DFT results

Ga4Pd3CoSr2 in P-4m2
functional: LDA
magnetic moment: 0.04 μB per atom

PtS in P42/mmc, -1.5% biaxial strain in the (001) plane
functional: GFN1-xTB (tight binding)
remark: doubtful: it relaxed to a cell whose proportions differ from the given one's by over 8%; without LO-TO splitting
ω_max(Γ): 366 cm^-1

LiKPb2Cl6 in R3
functional: HSE06
calculated E_gap: 4.34 eV

BN in P-6m2, uniaxial [1-100] strain of +1%
functional: LDA
calculated E_gap: 4.13 eV
lab value: unstrained BN (P-6m2): optical gap 6.04 eV (deep-UV cryogenic micro-photoluminescence of the exciton)

C12H12N2Te2 in P-1
functional: r2SCAN+rVV10
remark: doubtful: the cell may not be fully relaxed
harmonic mean of the directional hole effective masses: 1.253 m₀

TiCr2AlC2 in P63/mmc
functional: PBEsol
average volume per atom: 10.6 Å³/atom

Sn2CuAuPd4 in Pmmm
functional: PBEsol
bulk modulus K: 162 GPa

AgInTe2 in I-42d, +0.5% biaxial strain in the (100) plane
functional: HSE06
calculated smallest direct gap: 0.983 eV
strain-induced change in total energy: 0.227 meV atom⁻¹
avg. in-plane stress (+ = tension): 0.210 GPa
lab value: unstrained AgInTe2 (I-42d): smallest direct gap 1.12 eV (300 K, absorption)

CdNiO2 in Pmmm
functional: r2SCAN
average volume per atom: 11.3 Å³/atom

B2 RuTi in Pm-3m, uniaxial [111] strain of -0.75%
functional: r2SCAN
lattice parameter a: 3.067 angstrom
density: 8.571 g/cc
average distance from each atom to its closest neighbor: 2.639 angstrom
minimum first-shell distance around Ru: 2.639 angstrom
distance from ruthenium to the furthest atom in its first coordination sphere: 2.662 angstrom
mean transverse normal strain: 0.245 %
lab value: unstrained RuTi (Pm-3m): a = 3.067 Å (diffraction)

Ti in P6/mmm, shear strain of +1.2% between the [11-20] and [1-100] directions
functional: OFR2
average DOS within approximately ±0.2 eV of the Fermi level: 0.894 states/eV per atom
average band velocity magnitude at EF: 2.114 10⁵ m/s
strain-induced change in total energy: 0.537 meV atom⁻¹
shear stress σs: 0.798 GPa

FeMnCsO6 in P312
functional: r2SCAN
density: 4.099 g/cc
average distance from each atom to its closest neighbor: 1.950 angstrom

Ti2NbVO8F2 in Cm
functional: r2SCAN
electron effective mass: 1.40 m₀

Zn2Cu4MnMg in P4/mmm
functional: vdW-DF2
average DOS within approximately ±0.4 eV of the Fermi level: 0.406 states/eV per atom
highest spin magnetic moment among all atomic sites: 3.540 μ_B

YScGaN3 in Imm2, at 2.5 GPa
functional: PBEsol
harmonic mean of the directional hole effective masses: 0.574 m₀

NbSSe in R3m
functional: HSE06+D3(BJ)
average volume per atom: 19.2 Å³/atom

Al4Ga3Ba2Ge in P-4m2
functional: r2SCAN
ΔEf: -0.42 eV per atom

Pt3SnS4Se4 in P3m1, pressure: 2 GPa
functional: SCAN
average DOS within approximately ±0.4 eV of the Fermi level: 0.118 states/eV per atom

PdPtIn3 in P2/m
functional: r2SCAN
density: 10.66 g/cc
average distance from each atom to its closest neighbor: 2.735 angstrom
lattice parameter a: 5.526 angstrom
b: 4.591 angstrom
cell length c: 7.934 angstrom
lattice angle β of the conventional cell: 90.02 degrees

NiHgF6 in R-3
functional: HSE06
calculated smallest direct gap: 3.104 eV

In4NAs3 in Pmm2, +0.75% biaxial strain in the (001) plane
functional: r2SCAN
average volume per atom: 24.8 Å³/atom

VTlAgF6 in F-43m, (111) in-plane biaxial strain of -1.5%
functional: r2SCAN
remark: doubtful: the run may have ended in a false, metastable or unconverged electronic or spin state
average DOS within approximately ±0.2 eV of the Fermi level: 0.917 states/eV per atom
strain-induced change in total energy: 0.690 meV atom⁻¹

SbP5 in Cm
functional: M11-L
calculated E_gap: 0.00 eV

ordered Ga0.8Al0.2As0.4Sb0.6 in Imm2, (100) in-plane biaxial strain of -2%
functional: HSE06
calculated E_gap: 0.87 eV

Mg6Mo in Fm-3m
functional: revTPSS
average volume per atom: 21.9 Å³/atom

TiTa5Si8 in Amm2
functional: r2SCAN
average DOS within approximately ±0.4 eV of the Fermi level: 0.383 states/eV per atom

GaAs5 in Cc, pressure: 4 GPa
functional: rev-vdW-DF2
average volume per atom: 20.1 Å³/atom

CoBa2B2O6 in R-3m
functional: r2SCAN
magnetic moment: 0.27 μB per atom

In3BP2Sb2 in Pm
functional: PBEsol
average volume per atom: 22.7 Å³/atom

CoRhTiGe in R3m, (0001) in-plane biaxial strain of -1.6%
functional: PBEsol+DMFT
largest long-lived d-shell local moment in the paramagnetic state: 0.898 μ_B
largest instantaneous d-shell magnetic moment: 1.548 μ_B
quasi-particle mass in units of the bare band mass: 2.422

alpha-ThSi2-type SrSi2
functional: HSE06
average volume per atom: 22.6 Å³/atom
lab value: volume 22.63 Å³/atom (diffraction)

CH6BF4N3 in R3m, pressure: 4 GPa
functional: PET-OMat-S+D3(BJ) (machine-learned potential)
average volume per atom: 7.8 Å³/atom
lab value: CH6BF4N3 (R3m) at ambient pressure: volume 9.73 Å³/atom (diffraction)